SrPt$_{2}$S$_{3}$ (space group P4$_{1}$2$_{1}$2) / r2SCAN meta-GGA / density 6.87 g/cm³ / cohesive energy 4.77 eV/atom
K$_{2}$Cu$_{3}$(SeO$_{3}$)$_{4}$ (space group P$\bar{1}$) / r2SCAN+U / volume 14 Å³ per atom
Sr3Pb2Ti6SnO18 (space group Amm2) / HSEsol / density 6.30 g/cm³ / energy above competing phases 37 meV/atom
Cu$_{4}$O$_{3}$ (space group I4$_{1}$/amd), temperature: 300 / r2SCAN+U (remark: without scattering by spins) / lattice thermal conductivity in its best direction at 300 K by the Boltzmann equation in r2SCAN+U 16.17 W/(m K) / mean lattice thermal conductivity with one isotope of each element at 300 K by the Boltzmann equation in r2SCAN+U 14.65 W/(m K) / lattice thermal conductivity along a at 300 K by the Boltzmann equation in r2SCAN+U 16.17 W/(m K) / lattice thermal conductivity along b at 300 K by the Boltzmann equation in r2SCAN+U 16.17 W/(m K) / lattice thermal conductivity along c at 300 K by the Boltzmann equation in r2SCAN+U 10.30 W/(m K)
Cs$_{2}$CoO$_{3}$ (space group Cmcm) / r2SCAN+U / bulk modulus 36 GPa
Cs4K2Ti2O7 (space group P21/c), temperature: 300 / Boltzmann equation in r2SCAN / mean lattice thermal conductivity in r2SCAN at 300 K 0.58 W/(m K) / lattice thermal conductivity in its worst direction at 300 K by the Boltzmann equation in r2SCAN 0.53 W/(m K) / ratio of the best direction's lattice thermal conductivity to the worst's at 300 K by the Boltzmann equation in r2SCAN 1.17 / mean width of the phonons, as a share of their frequency, at 300 K by the Boltzmann equation in r2SCAN 6.82 % / share of the lattice thermal conductivity that is tunnelling between modes at 300 K by the Boltzmann equation in r2SCAN 42.45 %
β-FeB (space group Pnma) / r2SCAN, at 300 K with vibrations / volume at 300 K with vibrations by r2SCAN 8.23 Å³ per atom; vs experimental value: volume = 8.23 Å³/atom (300 K, diffraction)
CaPtSn (space group F$\bar{4}$3m) / r2SCAN, from the optical spectrum / plasma energy of the free electrons 5.18 eV
Pb$_{5}$Te$_{4}$I(101) (space group I4/m) / r2SCAN meta-GGA / work function 3.7 eV
In$_{2}$TeO$_{6}$ (space group P4$_{2}$/mnm) / HSE06 hybrid DFT / volume 12 Å³ per atom
BiNb$_{5}$O$_{4}$ (space group P4/mmm) / r2SCAN meta-GGA / density 8.02 g/cm³ / cohesive energy 6.18 eV/atom / states at Fermi level 0.60 per eV per atom
CuMgF$_{4}$ (space group C2/m) / r2SCAN+U / formation energy -2.9 eV per atom
Sc$_{2}$WB$_{6}$(10$\bar{1}$1) (space group R$\bar{3}$m) / r2SCAN meta-GGA / work function 3.4 eV
Al$_{8}$Si$_{15}$As$_{9}$ (space group P$\bar{4}$m2) / r2SCAN meta-GGA / shear modulus 45 GPa / Young's modulus 114 GPa
Ca$_{4}$SnO$_{5}$ (space group I4/m) / the Bethe-Salpeter equation (on r2SCAN's bands) / binding energy of the lowest singlet exciton by the Bethe-Salpeter equation 0.483 eV / height of the first bright exciton above the lowest singlet 0.000 meV / separation of the lowest singlet from the first that isn't dark 0.000 meV / total oscillator strength of the first bright exciton 4.67 per nm³ / best-polarised oscillator strength of the first bright exciton 14.0 per nm³ / height of the lowest singlet exciton above the lowest triplet 239.7 meV
rhodonite (MnSiO$_{3}$), (01$\bar{1}$) surface plane / r2SCAN+U / surface energy 0.7 J/m²
Nb$_{3}$Si (space group I$\bar{4}$) / r2SCAN meta-GGA / shear modulus 68 GPa / Young's modulus 181 GPa
Mg$_{3}$N$_{2}$ (space group R$\bar{3}$c) / r2SCAN meta-GGA / electronic permittivity by r2SCAN 5.40
Rb$_{2}$SnTe$_{3}$ (space group P$\bar{1}$), temperature: 300 / Boltzmann equation in the hybrid HSE06 / mean width of the phonons, as a share of their frequency, at 300 K by the Boltzmann equation in HSE06 8.93 %
SrHgB$_{2}$O$_{5}$ (space group P$\bar{1}$) / HSE06 hybrid DFT / calculated least direct gap 4.03 eV / calculated band gap with spin-orbit coupling 4.02 eV
ZnGa2SnN4 (space group I-4), (110) surface / r2SCAN meta-GGA (remark: may be polar) / surface energy 2.0 J/m²
Mo$_{6}$IrGe(100) (space group Pm$\bar{3}$) / r2SCAN meta-GGA / surface energy 2.7 J/m²
La$_{7}$Pt$_{3}$ (space group P6$_{3}$mc) / r2SCAN meta-GGA / mean ε2 of the transitions between bands from 800 to 2500 nm 53.2 / mean absorption of a small sphere in water from 700 to 1350 nm 4.4 μm² per μm³ / mean absorption of a small sphere in water from 400 to 700 nm 27.6 μm² per μm³
Zn$_{3}$Sn$_{2}$P$_{4}$Te(170) (space group Cmc2$_{1}$) / r2SCAN+rVV10 / surface energy 0.7 J/m²